First-principles data

r2SCAN predicts that neutral antisite Pd on the Ti sublattice (Pd(Ti)) (site 1 of 2) in Ti2Pt3Pd3 [P6_3/mmc, hexagonal] (48 atoms/cell) has a density of states N(E) averaged over approximately EF ± 0.4 eV of 0.481 states/eV per atom.
BEEF-vdW gives ScIrCoGa [F-43m, cubic] (remark: doubtful: it includes the strain energy of another functional's geometry) a ΔEf of -0.60 eV atom⁻¹.
r2SCANh predicts that a Bi-for-Ge substitution (Bi(Ge)) in orthorhombic CuGeO3 (12.5% Bi substitution) (remark: not the ground state; doubtful) has a computed largest energy gap near the Fermi level of 1.181 eV. As measured, undoped CuGeO3 (Pmma) has an optical gap of 3.5 eV (roughly, at an unstated temperature, from the absorption edge).
PBEsol predicts that a Cu-for-Rh substitution (Cu(Rh)) (9-fold site) in YRh4Ga6 [P-6m2, hexagonal] (substitution level 1/12) has a density of states N(E) averaged over approximately EF ± 0.4 eV of 0.400 states/eV per atom.
PBEsol gives a S-for-P substitution (S(P)) in Ga4NPAs2 [Pmm2, orthorhombic] (substitution level 1/4) a substitution energy of -0.32 eV.
PET-OMat-S (machine-learned potential) predicts that PtCu5Ni [P1] has an incompressibility of 165 GPa.
WC gives the (001) surface of Sr8Ag [I4/mmm, tetragonal] (8.8 Å thick film) (remark: doubtful) a density of states N(E) averaged over approximately EF ± 0.2 eV of 0.737 states/eV per atom.
r2SCAN gives a neutral native Mn interstitial (Mn(i)) in MnGaGe [I4/mmm, tetragonal] (30 atoms/cell) a max. displacement of host atoms of 0.173 Å.